DFT results

Compound, Space group, Case, Functional, Remark, Result, experiment
ordered PbSe₀.₅Te₀.₅(110) slab, P2/m, 11.5 Å thick film, HSE12, -, theoretical lowest direct bandgap 1.342 eV, "bulk PbSe0.5Te0.5 (alloy, Fm-3m): band gap = 0.3 eV (300 K, optical gap)"
Mo2CoNiSi2, R3m, -, PBEsol, -, ΔE_f -0.13 eV atom⁻¹, -
rock-salt aluminum nitride, -, "Te dopant on an Al site, 1-in-27 replacement", PBEsol, -, theoretical maximum gap around the Fermi energy 3.031 eV; theoretical energy of the lowest unoccupied state relative to the highest occupied state 0.000 eV, "undoped AlN (wurtzite, P63mc): band gap = 6.2 eV (300 K, direct)"
barium iron tantalate (Ba₂FeTaO₆), Fm-3m, "Ni dopant on a Fe site, 1-in-4 replacement", r2SCAN, not the ground state, a-axis length 8.096 Å; relative variation of the volume per atom -0.738 %, -